First-principles data

Nb6AsP5 (Cm, monoclinic), +2% [001] uniaxial strain | GGA-PBE | distance from As to its farthest first-shell neighbor: 2.625 Å | mean strain normal to the load axis: -0.657 %
Mo3TaS8 (Imm2, orthorhombic) | r²SCAN+rVV10 (remark: doubtful: it includes the strain energy of another functional's geometry) | enthalpy of formation: -1.10 eV/atom
ReMo2WS8 (P3m1, trigonal) | DFT-LDA | N(E) within ~0.4 eV of EF: 0.253 states/eV per atom | maximum local spin moment: 0.004 μB
In4Se3S (P3m1) | r²SCAN+D3(BJ) | G_Hill: 16.25 GPa | Hill-averaged Young's modulus: 41.05 GPa | C11: 74.33 GPa | C12: 25.69 GPa | C13: 12.51 GPa
Sr2ZrSnO6 (P4/m), +1% biaxial strain in the (110) plane, other dimensions held | rigid-ion Morse (force field) | E(ε) − E(0): 3.421 meV atom⁻¹ | average in-plane normal stress (+ tensile, − compressive): 3.867 GPa
SiC (P-6m2), started as P-6m2 | rev-vdW-DF2 | calculated minimum vertical band gap: 1.821 eV; vs measured: SiC (3C, F-43m): smallest direct gap 6.0 eV (298 K)
Hg4Cd4Te7Se (P3m1, trigonal), +2.4% isotropic strain within the (10-10) plane | Stillinger-Weber (force field) | average volume per atom: 33.9 Å³/atom
WTiSSe3 (P3m1), +1% biaxial strain in the (0001) plane | PBE+D3(BJ) | lattice strain Δd/d0 of the (0001) planes: -0.360 %
niobium ditelluride (P6_3/mmc, hexagonal) | LDA (VWN) | calculated band-gap energy: 0.00 eV; vs measured: NbTe2 (phase not stated): band gap 0 eV (metallic, no gap)
Nb2ZrHf3N6 (P3m1, trigonal) | PET-MAD-S 1.6 (machine-learned potential) | average volume per atom: 11.5 Å³/atom
NiFeGe2 (Pmc2_1, orthorhombic), -1.5% isotropic strain within the (001) plane | GGA-PBEsol | N(E) within ~0.2 eV of EF: 0.748 states/eV per atom | spin polarization near the Fermi level: -55.31 % | maximum local spin moment: 1.385 μB
HfNb2CN2 (P-3m1) | MACE-MPA-0 (machine-learned potential) (remark: without LO-TO splitting) | maximum zone-center phonon frequency (no LO-TO splitting): 515 1/cm
AgMoO3 (Pm-3m) | r²SCAN | N(E) within ~0.2 eV of EF: 0.230 states/eV per atom
TiO2 (Fm-3m), on the lattice of HfO2 | PBE+rVV10L | orientationally averaged effective hole mass (harmonic average): 0.578 m_0; vs measured: unstrained TiO2 (anatase, I41/amd): hole mass 0.8 m_e (298 K)
Ga3AlAs2Sb2 (P1, triclinic), ordered P1 structure with 46% unlike-atom pairs | GGA-PBE | relative energy E_rel (reference: Cm ordering): -7.806 meV atom⁻¹
Ru4GeSi (P-6m2) | r²SCAN | N(E) within ~0.2 eV of EF: 0.890 states/eV per atom | spin polarization near the Fermi level: -47.72 % | maximum local spin moment: 1.031 μB
Ge8SSe3Te4 (Pm, monoclinic), +2.4% [010] uniaxial strain | rev-vdW-DF2 | lattice parameter a: 8.587 Å | unit-cell parameter b: 4.151 Å | c-axis length: 11.64 Å | mass per unit volume: 5.446 g/cm3 | nearest-neighbor distance averaged over all atoms: 2.630 Å | shortest S nearest-neighbour distance: 2.413 Å
CuAgO (Cmcm, orthorhombic), -3% isotropic strain within the (100) plane | GGA-PBEsol | conduction-band effective mass: 4.18 m_0
bismuth scandate (R3m, rhombohedral) | GGA-PBE (remark: doubtful: it includes the strain energy of another functional's geometry) | enthalpy of formation: -2.33 eV/atom
SnGe2SiO8 (C2, monoclinic), -1.5% isotropic strain within the (100) plane | SevenNet-0 (machine-learned potential) | average volume per atom: 16.0 Å³/atom
B2 cobalt aluminide | PET-OMat-S (machine-learned potential) (remark: without LO-TO splitting) | maximum zone-center phonon frequency (no LO-TO splitting): 326 1/cm
Al2Cu3Ni2 (R3m, rhombohedral) | EAM (force field) (remark: doubtful: it relaxed to a cell whose proportions differ from the given one's by over 8%) | average volume per atom: 12.9 Å³/atom
Zn2MgO3 (P6_3mc, hexagonal), ε = +2.4% along [1-100], all other strain components zero | rigid-ion Morse (force field) | E(ε) − E(0): 4.082 meV atom⁻¹ | uniaxial stress (+ tensile, − compressive): 4.574 GPa
GaInPAs (Pm, monoclinic), -3% isotropic strain within the (100) plane | GGA-PBEsol | lattice parameter a: 7.164 Å | unit-cell parameter b: 3.944 Å | c-axis length: 6.870 Å | mass per unit volume: 5.257 g/cm3 | nearest-neighbor distance averaged over all atoms: 2.405 Å | shortest In nearest-neighbour distance: 2.486 Å
zinc telluride (P6_3mc, hexagonal), +1.5% [11-20] uniaxial strain | GGA-PBEsol | conduction-band effective mass: 0.09 m_0; vs measured: unstrained ZnTe (cubic, F-43m): electron mass 0.122 m_e
Pb3V2O7 (I4/mmm) | MACE-MPA-0 (machine-learned potential) | average volume per atom: 13.6 Å³/atom
orthorhombic tantalum(V) nitride, -3.6% isotropic strain within the (001) plane | TPSS | conduction-band effective mass: 0.35 m_0
AlGe2TaO6 (Fm-3m, cubic) | GGA-PBEsol | lattice parameter a: 7.654 Å | mass per unit volume: 6.654 g/cm3 | nearest-neighbor distance averaged over all atoms: 2.043 Å | shortest Al nearest-neighbour distance: 1.866 Å | distance from Al to its farthest first-shell neighbor: 1.866 Å
barium calcium tungstate (I4/m, tetragonal), -4.5% isotropic strain within the (110) plane | GGA-PBEsol (remark: doubtful) | orientationally averaged effective hole mass (harmonic average): 2.726 m_0
BST50 (Amm2, orthorhombic), +0.5% isotropic strain within the (010) plane | CHGNet 0.3.0+D3(BJ) (machine-learned potential) | average volume per atom: 12.7 Å³/atom
lithium tetrafluoroantimonate (R-3m, rhombohedral) | SevenNet-0 (machine-learned potential) (remark: without LO-TO splitting) | maximum zone-center phonon frequency (no LO-TO splitting): 417 1/cm
palladium ditelluride (P-3m1, trigonal), biaxially strained by -3% in the (0001) plane, cell otherwise fixed | GGA-PBEsol | calculated band-gap energy: 0.00 eV; vs measured: unstrained PdTe2 (P-3m1): band gap 0 eV (a metal, no gap)